Computed values

crystal; symmetry; experimental value; functional; result
silver(II) hexafluoroantimonate; No. 2; -; DFT-HSE06; calculated minimum vertical gap between the valence and conduction bands 3.06 eV
Al3BC3; No. 194; -; DFT-HSE06; calculated minimum vertical gap between the valence and conduction bands 3.23 eV
PtC8S4F12; No. 14; -; DFT-HSE06; "calculated minimum vertical gap between the valence and conduction bands 1.49 eV; calculated electronic band gap Eg with SOC included 1.52 eV"
Ruddlesden-Popper Ti2Ca3O7; -; band gap 3.94 eV (single crystal, 300 K, optical absorption); DFT-HSE06; calculated minimum vertical gap between the valence and conduction bands 4.13 eV